Calculated properties

formula & space group & case & functional & result & expt. \\
\hline
Lu2ZrO5 & P21/c & - & r2SCAN meta-GGA & volume 12.9 Å³/atom & - \\
δ-YH$_2$ & Fm-3m & - & r2SCAN meta-GGA & bulk modulus 85 GPa & bulk modulus = 85.34 GPa (polycrystal, resonant ultrasound spectroscopy) \\
VAuCl$_6$ & P2$_1$/c & - & r2SCAN+U+rVV10 & energy of formation -0.91 eV/atom & - \\
Bi$_2$Sb$_2$Se$_3$ & R-3m & - & r2SCAN+D4 & volume 30.1 Å³/atom & - \\
rock-salt VH & Fm-3m & (331) surface & r2SCAN meta-GGA & work function 4.13 eV & - \\
In$_3$CuO$_6$ & Ia-3 & - & r2SCAN meta-GGA & net moment 0.00 μB/atom & - \\
AlMo$_2$B$_3$O$_9$ & C2/c & - & r2SCAN+U & density 4.65 g/cm³; energy above competing phases 25 meV/atom & - \\
Ta$_2$Zr$_3$N$_4$ (10-10) surface & P6$_3$/mmc & - & DFT (PBEsol) & surface energy 2.60 J/m2 & - \\
Be$_4$CuLi (211) surface & F-43m & - & r2SCAN meta-GGA & surface energy 2.15 J/m2 & - \\
KCrTeSe & F-43m & - & r2SCAN+rVV10 & largest atomic moment 3.18 μB; magnetisation 0.34 T; lead of parallel spins over the best other order 23 meV per magnetic atom & - \\
Be$_4$Ni$_3$Co & R3 & - & r2SCAN meta-GGA & net moment 0.00 μB/atom & - \\
Ti$_2$MgO$_4$ & I4$_1$/a & - & r2SCAN+U & bulk modulus 163 GPa & - \\